First-principles data

monoclinic lithium nickel chromium oxide LiNiCrO3 (C2/m, No. 12)
functional: r²SCAN+U
largest atomic moment: 2.45 μB
magnetisation: 0.00 T
lead of parallel spins over the best other order: -27 meV per magnetic atom

tetragonal K4TeO5 (I4, No. 79)
functional: DD-RSH-CAM with spin-orbit coupling
theoretical excess of the least direct gap over the band gap by DD-RSH-CAM: 0.07 eV

orthorhombic CuSi2O5 (Imm2, No. 44)
functional: r²SCAN+D4
net magnetic moment: 0.00 μB per atom

hexagonal rubidium cobalt chloride RbCoCl3 (P6_3/mmc, No. 194)
functional: r²SCAN+rVV10
volume: 24.4 Å³ per atom

tetragonal lanthanum lutetium yttrium sulfide LaLu2Y2S5 (I4/mmm, No. 139)
functional: DFT (r2SCAN)
density: 6.43 g/cm³
energy above competing phases: 51 meV/atom
cohesive energy: 5.74 eV/atom
states at Fermi level: 0.47 per eV per atom

rhombohedral EuSiF6 (R-3m, No. 166)
functional: PBE0
band gap by PBE0: 5.41 eV

CeWFeB6 (Imm2), no spin
functional: DFT (r2SCAN)
bulk modulus: 253 GPa

ThFe4Al8 (I4/mmm)
functional: DFT (r2SCAN)
largest atomic moment: 2.13 μB
magnetisation: 0.00 T
size of the spin polarisation at Fermi level: 0.0 %
lead of parallel spins over the best other order: -20 meV per magnetic atom
experiment: ordered moment = 1 μB (powder, for Fe, 1.5 K, neutron diffraction)

hexagonal cesium nickel chloride CsNiCl3 (P6_3/mmc, No. 194)
functional: r²SCAN+rVV10
density: 3.85 g/cm³
energy above competing phases: -59 meV/atom
cohesive energy: 3.61 eV/atom

hexagonal lanthanum scandium nickel phosphide LaScNiP2 (P6_3mc, No. 186)
functional: DFT (r2SCAN)
volume: 19.0 Å³ per atom

orthorhombic cesium nickel antimonide CsNiSb (Pnma, No. 62)
functional: DFT (r2SCAN)
volume: 35.3 Å³ per atom

orthorhombic lutetium hafnium tantalum oxide LuHf2TaO8 (Cmc2_1, No. 36), start: r²SCAN
functional: G0W0 from r²SCAN
least direct gap by G0W0 from r2SCAN: 6.18 eV
excess of the least direct gap over the band gap by G0W0 from r2SCAN: 0.12 eV

tetragonal sodium lithium fluoride Na8Li25F33 (I4/mmm, No. 139)
functional: r²SCAN+rVV10
volume: 9.1 Å³ per atom

hexagonal TlAs4O6I (P6/mmm, No. 191)
functional: hybrid DFT (HSE06)
theoretical band gap: 3.67 eV

cubic Ta13Sn3 intermetallic (Fm-3, No. 202)
functional: DFT (PBE)
net magnetic moment: 0.00 μB per atom

tetragonal manganese iridium germanide Mn2IrGe (P4/mmm, No. 123)
functional: DFT (LDA)
magnetisation with spins free to turn: 0.51 T
lead of the lowest order, collinear or not, over parallel spins: 58 meV per magnetic atom

FeVO4-IV
functional: r²SCAN+rVV10
volume: 9.8 Å³ per atom
experiment: FeVO4 (Cmcm): volume = 11.86 Å³/atom (diffraction)

orthorhombic Cr3CN (Cmcm, No. 63)
functional: DFT (r2SCAN)
volume: 9.2 Å³ per atom

orthorhombic lanthanum copper sulfide LaCu3S3 (Cmcm, No. 63)
functional: DFT (PBE)
volume: 18.2 Å³ per atom

rhombohedral titanium cadmium carbide Ti3Cd4C2 (R-3m, No. 166), non-spin-polarized
functional: DFT (r2SCAN)
shear modulus: 66 GPa
Young's modulus: 164 GPa

monoclinic Lu(OH)2Br (P2_1/m, No. 11)
functional: r²SCAN+D4
formation energy: -2.17 eV per atom

orthorhombic dysprosium copper germanide DyCuGe2 (Cmcm, No. 63)
functional: DFT (r2SCAN)
volume: 18.2 Å³ per atom

monoclinic TiSi2O6 (C2/c, No. 15)
functional: r²SCANh
net magnetic moment: 0.00 μB per atom

hessite (Ag2Te)
functional: DFT (PBE)
net magnetic moment: 0.00 μB per atom